{"formula": "rhodium monosilicide", "sg": "P2_1/c, monoclinic", "xc": "DFT (r2SCAN)", "formation energy [eV per atom]": -0.82, "experimental value": "RhSi (P213): formation enthalpy -122.17 kJ/mol"}
{"formula": "BeAlSiO4(OH)", "sg": "P21/c", "xc": "vdW-DF3-opt2", "atomic volume [Å³ per atom]": 8.8, "experimental value": "volume 8.67 Å³/atom (diffraction)"}
{"formula": "RbTbSe2", "sg": "R-3m", "xc": "vdW-DF-cx", "atomic volume [Å³ per atom]": 30.0, "experimental value": "volume 30.37 Å³/atom (153 K, diffraction)"}
{"formula": "bixbyite In2O3", "sg": "Ia-3", "xc": "B3LYP", "remark": "of the electrons alone, at long wavelengths", "RI": 2.04, "Δn": 0.000, "experimental value": "refractive index 1.95 (at 1250 nm)"}
{"formula": "BaAl4Se7", "sg": "Pc", "xc": "r²SCAN0", "formation energy [eV per atom]": -1.40}
{"formula": "Au", "sg": "Fm-3m", "xc": "SCAN", "K0 [GPa]": 167, "experimental value": "bulk modulus 167 GPa (fcc, commercial purity)"}
{"formula": "zinc-blende gallium(III) antimonide", "case": "at the r2SCAN+rVV10 geometry", "xc": "r²SCAN+rVV10 with independent particles and r²SCAN+rVV10's gap", "remark": "at long wavelengths", "RI": 3.92, "Δn": 0.000, "experimental value": "refractive index 3.74 (zincblende)"}
{"formula": "Cl1 Mo1 Na3 O4", "sg": "P4/nmm, tetragonal", "case": "single point on the r2SCAN geometry", "xc": "evGW0", "calculated VBM–CBM gap [eV]": 8.04}
{"formula": "F1 O5 Pb1 Se1 V1", "sg": "Pbca, orthorhombic", "xc": "BEEF-vdW", "formation energy [eV per atom]": -1.74}
{"formula": "manganese tetraboride", "sg": "P2_1/c, monoclinic", "xc": "DFT-PBE", "K0 [GPa]": 275, "experimental value": "bulk modulus 254 GPa (monoclinic, Peierls-distorted, synchrotron powder X-ray diffraction in diamond anvil cell)"}
{"formula": "zircon-type yttrium orthoarsenate", "sg": "I4_1/amd, tetragonal", "xc": "r²SCAN+rVV10", "atomic volume [Å³ per atom]": 13.0, "experimental value": "volume 12.40 Å³/atom (diffraction)"}
{"formula": "manganese germanium diarsenide", "sg": "I-42d, tetragonal", "xc": "vdW-DF3-opt2", "length of lattice vector a [Å]": 5.779, "cell parameter along the c axis [Å]": 11.045}
{"formula": "Ba2 Ga1 Se4", "sg": "P2_1/c, monoclinic", "case": "at the r2SCAN+rVV10 geometry", "xc": "G₀W₀@r²SCAN, plus r²SCAN's shift by spin-orbit coupling", "calculated VBM–CBM gap [eV]": 2.51, "experimental value": "band gap 1.63 eV (UV/vis/NIR diffuse reflectance)"}
{"formula": "CsHoZnTe3", "sg": "Cmcm", "xc": "DFT (r2SCAN)", "length of lattice vector a [Å]": 4.401, "b-axis lattice constant [Å]": 17.103, "cell parameter along the c axis [Å]": 11.663, "experimental value": "a = 4.376, b = 16.721, c = 11.582 Å (153 K, diffraction, on the paper's own axes)"}
{"formula": "zinc-blende indium monophosphide", "xc": "revTPSS", "longitudinal wave velocity vl [km s⁻¹]": 4.70, "transverse sound velocity [km s⁻¹]": 2.54, "Debye temperature (ΘD) [K]": 283, "experimental value": "longitudinal speed of sound 5.16 km/s, transverse speed of sound 3.103 km/s (zincblende, 300 K, one of two shear modes), Debye temperature 425 K"}
{"formula": "Al1 C3 Nb4", "sg": "P6_3/mmc, hexagonal", "xc": "r²SCAN+D3", "K0 [GPa]": 233}